DFT results

Task: estimate the DFT-r2SCAN result for GaHfSc2 in P4/mmm, tetragonal.
Answer: mean atoms-in-molecules (AIM) charge on Sc 1.27 e, mean atoms-in-molecules (AIM) charge on Hf -1.03 e and mean atoms-in-molecules (AIM) charge on Ga -1.50 e

Q: What does DFT-HSE06 give for Ca2HfO6V in C2/m, monoclinic?
A: The calculated direct gap E_g^dir is 2.63 eV and the calculated band gap in the presence of spin-orbit coupling is 2.62 eV.

Experimentally, Cu2Nb8O21 (C2/m) has a band gap of 1.65 eV (powder, UV-vis diffuse reflectance).
Q: What does DFT-HSE06 give for Cu2Nb8O21 in C2/m, monoclinic?
A: The calculated band gap is 2.11 eV.

Q: What does DFT-r2SCAN give for Zr3N4 (zirconium(IV) nitride) in R-3m, rhombohedral?
A: The NN Zr–N separation is 2.05 angstrom.

Task: estimate the DFT-r2SCAN result for CFe3V3 in Fd-3m, cubic.
Answer: 3d-projected local density of states at the Fermi level per eV per vanadium atom 1.05, 3d-projected local density of states at the Fermi level per eV per iron atom 0.50 and 2p-projected local density of states at the Fermi level per eV per carbon atom 0.059

Q: What does r2SCAN+U give for Ba2FeO4 in Pnma, orthorhombic?
A: The Ba 5p orbital occupancy per atom is 5.9, the VBM-referenced center of mass of the occupied Ba 5p partial DOS is -11.17 eV, the Fe 3d orbital occupancy per atom is 5.8, the VBM-referenced center of mass of the occupied Fe 3d partial DOS is -4.78 eV, the O 2p orbital occupancy per atom is 5.2 and the VBM-referenced center of mass of the occupied O 2p partial DOS is -2.16 eV.

Q: What does DFT-r2SCAN give for Al3Ca3Ga in C2/m, monoclinic?
A: The mean atomic volume is 25.4 A^3/atom.

Task: estimate the DFT-r2SCAN result for Ge2SnY in P4/mmm, tetragonal.
Answer: CIELAB lightness 88, colour parameter a* 2, b* coordinate in CIELAB colour space 2 and CIELAB chroma C* 2

Q: What does DFT-r2SCAN give for CrCu2S4Si in I-42m, tetragonal?
A: The NN Si–S separation is 2.13 angstrom, the NN Cu–S separation is 2.30 angstrom and the NN Cr–S separation is 2.41 angstrom.

Task: estimate the DFT-r2SCAN result for suolunite (Ca2Si2O5(OH)2·H2O).
Answer: C11 107 GPa, C12 22.0 GPa, C13 35.9 GPa, C22 125 GPa, C23 58.9 GPa and C33 130 GPa

Task: estimate the r2SCAN+U result for Y2MgVO6 in P21/c.
Answer: electron DOS mass m_de 17 m₀, effective density of states in the conduction band at room temperature 1.7e+21 cm⁻³, energy separation to the next conduction band of the same spin 0.00 eV, effective mass (holes) 16 m₀, density of states effective mass of holes 14 m₀ and effective valence band density of states (300 K) 1.3e+21 cm⁻³

Q: What does DFT-r2SCAN give for Hf2InTi in P4/mmm, tetragonal?
A: The 400–700 nm absorption cross section per volume of a sphere in water in the small-particle limit is 16 μm²/μm³ and the 700–1350 nm absorption cross section per volume of a sphere in water in the small-particle limit is 4.8 μm²/μm³.

Task: estimate the DFT-HSE06 result for B7Na3O12 in P-1, triclinic.
Answer: calculated band gap 6.72 eV

Q: What does DFT-r2SCAN give for GaNiPdSc in F-43m, cubic?
A: The 3d-projected local density of states at the Fermi level per eV per scandium atom is 0.51, the 3d-projected local density of states at the Fermi level per eV per nickel atom is 0.62, the 4d-projected local density of states at the Fermi level per eV per palladium atom is 0.25, the 4s-projected local density of states at the Fermi level per eV per gallium atom is 0.047 and the 4p-projected local density of states at the Fermi level per eV per gallium atom is 0.47.

Q: What does DFT-r2SCAN give for AgAu2Ca3 in P4/mmm, tetragonal?
A: The avg. Bader vol. (Ca) is 14.2 Å3, the avg. Bader vol. (Ag) is 33.4 Å3 and the avg. Bader vol. (Au) is 33.9 Å3.

Task: estimate the DFT-r2SCAN result for PaFeSi2 in Pnma.
Answer: mean atomic volume 16.1 A^3/atom